Computed values

Within rSCAN, hexagonal Cl₂ILi (P6₃/mmc) (at 0.5 GPa) is found to have an average volume per atom of 26.5 Å³/atom.
Within SevenNet-l3i5 (machine-learned potential), 9R-BaRuO3 (R-3m) (-0.75% uniaxial strain along [1-100]) is found to have an average volume per atom of 14.3 Å³/atom. Measurements on unstrained BaRuO3 (R-3m) find a volume of 13.78 Å³/atom (diffraction).
trigonal AuBiPb (P3m1) was studied in PBEsol, where its average volume per atom equals 28.1 Å³/atom.
tetragonal Nb₅Se₂ (I4/mmm) was studied in rev-vdW-DF2, where its average volume per atom equals 18.9 Å³/atom.
Within EAM (force field), tetragonal Fe₃Ni (P4/mmm) is found to have an average volume per atom of 11.7 Å³/atom.
orthorhombic Hg₃STe₂ (Imm2) was studied in Stillinger-Weber (force field), where its average volume per atom equals 30.5 Å³/atom.
tetragonal In₂MgSe₄ (P-42m) was studied in r2SCAN+D3(BJ), where its average volume per atom equals 28.0 Å³/atom.
Within MACE-MPA-0+D3(BJ) (machine-learned potential), tetragonal In₂MgN₄Si (I-42m) (biaxially strained by +0.8% in the (001) plane) is found to have an average volume per atom of 13.0 Å³/atom.
Within r²SCAN, hexagonal AlHfZr (P6₃/mmc) is found to have an average volume per atom of 20.1 Å³/atom.
Within PET-OMat-S (machine-learned potential), Na9NTe3 (Pm-3m) is found to have an average volume per atom of 26.3 Å³/atom.
Within r²SCAN, orthorhombic CdHg₂S₂Se (Cmc2₁) is found to have an average volume per atom of 27.1 Å³/atom.
Within HSE06, monoclinic Ga₂N₅Sc₃ (C2/m) is found to have an average volume per atom of 10.7 Å³/atom.
Within PBEsol, orthorhombic PSeV (Immm) is found to have an average volume per atom of 14.9 Å³/atom.
tetragonal AgIn₃Zr₄ (P4/mmm) was studied in SevenNet-0 (machine-learned potential), where its average volume per atom equals 21.9 Å³/atom.
Hf6Bi2As (P-62m) was studied in r²SCAN, where its average volume per atom equals 21.7 Å³/atom.
Cr3Sn (Pm-3n) was studied in r²SCAN, where its average volume per atom equals 13.4 Å³/atom.